Simulation summary

zinc-blende ZnSe
functional: GW (G₀W₀@PBE)
theoretical band gap: 2.41 eV
expt.: band gap 2.6 eV (300 K)

galena (PbS)
functional: GW (G₀W₀@LDA)
theoretical band gap: 0.62 eV
expt.: band gap 0.41 eV (direct)

B2 ScAg (space group Pm-3m)
functional: r²SCAN
theoretical band gap: 0.00 eV

geikielite (MgTiO3), P = 5 GPa
functional: GGA-PBE
theoretical band gap: 3.62 eV
expt.: MgTiO3 (geikielite, R-3) at ambient pressure: band gap 3.7 eV

wurtzite ZnTe (space group P63mc)
functional: GGA-PBE
theoretical band gap: 1.15 eV
expt.: ZnTe (P63mc): band gap 2.3 eV (nanostructure, micro-photoluminescence of single nanowires at room temperature)

GaAlN2 (space group P4/mmm), at 20 GPa
functional: DFT-LDA
theoretical band gap: 1.51 eV

AlB2N2P (space group P3m1)
functional: DFT-LDA
theoretical band gap: 0.00 eV

cubic GaAs, (111) biaxial strain, ε = +1.5%
functional: GW (G₀W₀@PBE)
theoretical band gap: 0.61 eV
expt.: unstrained GaAs (F-43m): band gap 1.42 eV (300 K)